Formula & Space group & System & Method & Average volume per atom [Å^3/atom] & measured \\
\hline
CH$_{3}$Br & P2$_{1}$/c & - & rVV10 & 13.3 & - \\
Rb$_{2}$CuTlF$_{6}$ & Fm-3m & - & MACE-MPA-0 (machine-learned potential) & 17.5 & - \\
Ni$_{8}$Al & I4/mmm & - & DFT (PBEsol) & 10.6 & - \\
alpha-Ta$_{3}$Ge & - & - & DFT (PBEsol) & 17.0 & - \\
U$_{2}$Hf & P6/mmm & - & HSE06 hybrid DFT & 20.4 & - \\
Mg4Hg2STe5 & P3m1 & at 3 GPa & TM & 23.9 & - \\
PbSn$_{4}$Te$_{5}$ & R-3m & - & PET-MAD-S 1.6 (machine-learned potential) & 33.1 & - \\
CrRh2 & Pnma & - & r2SCAN meta-GGA & 12.9 & - \\
Cs$_{2}$CaZn$_{2}$S$_{4}$ & C2/m & +2% uniaxial strain along [010] & DFT (PBEsol) & 25.9 & - \\
NiPd$_{2}$CuSn$_{4}$ & C2/m & - & HSE06 hybrid DFT & 18.9 & - \\
K$_{4}$Au$_{4}$SnGe & C2 & - & r2SCAN meta-GGA & 28.4 & - \\
HfZr$_{2}$Pt$_{4}$Bi$_{4}$ & I-42m & - & HSE06 hybrid DFT & 24.2 & - \\
Ag3AsS4 & Pmn21 & +1% biaxial strain in the (100) plane & HSE06 hybrid DFT & 23.2 & unstrained Ag3AsS4 (Pmn21): volume 22.33 Å³/atom (diffraction) \\
SnGe$_{5}$SeTe$_{5}$ & Pm & - & DFT (PBEsol) & 26.3 & - \\
RuZrNbN$_{2}$ & R3m & - & r2SCAN meta-GGA & 12.5 & - \\
AuTaBr6 & R-3 & at 4 GPa & PET-OMAD-S+D3(BJ) (machine-learned potential) & 23.7 & - \\
Cu$_{2}$In$_{2}$Te$_{3}$S & C2 & - & DFT (PBEsol) & 27.2 & - \\
SnAs4Se7 & P-3m1 & +1.2% uniaxial strain along [11-20] & rev-vdW-DF2 & 23.7 & - \\
Zn$_{2}$LaAuTe$_{4}$ & P2/m & - & PET-OMat-S (machine-learned potential) & 28.1 & - \\
TiPtAu & I4mm & - & DFT (PBEsol) & 15.9 & - \\
Sr$_{2}$GeO$_{2}$Te$_{2}$ & C2/m & - & PET-OMAD-S (machine-learned potential) & 22.5 & - \\
MgSn$_{2}$I$_{6}$ & C2/m & - & rev-vdW-DF2 & 39.0 & - \\
Sc4RhCu2In & R-3m & - & r2SCAN meta-GGA & 18.3 & - \\
Ti$_{4}$CrCN$_{4}$ & I4mm & - & DFT (PBEsol) & 9.3 & - \\
HfNbTaTiC$_{4}$ & P-1 & -2.4% biaxial strain in the (100) plane & PET-MAD-S 1.6 (machine-learned potential) & 10.8 & - \\
LiNO3 & #167 & +1% [1-100] uniaxial strain & SevenNet-0+D3(BJ) (machine-learned potential) & 9.7 & - \\
Ir$_{3}$Zn$_{2}$ & R-3m & - & PET-OMat-S (machine-learned potential) & 14.3 & - \\
TiNiAl$_{4}$ & F222 & - & DFT (PBEsol) & 14.7 & - \\
Kr & Im-3m & at 1 GPa & r²SCAN+rVV10 & 38.3 & - \\
tetragonal SrSnO3 & I4/mcm & - & MACE-MPA-0 (machine-learned potential) & 13.7 & SrSnO3 (Pnma): volume 13.07 Å³/atom (diffraction) \\
PtI$_{2}$Br & C2/c & - & HSE06 hybrid DFT & 36.0 & - \\
Ca$_{7}$As$_{3}$O$_{2}$ & I4/mmm & - & r2SCAN meta-GGA & 21.7 & - \\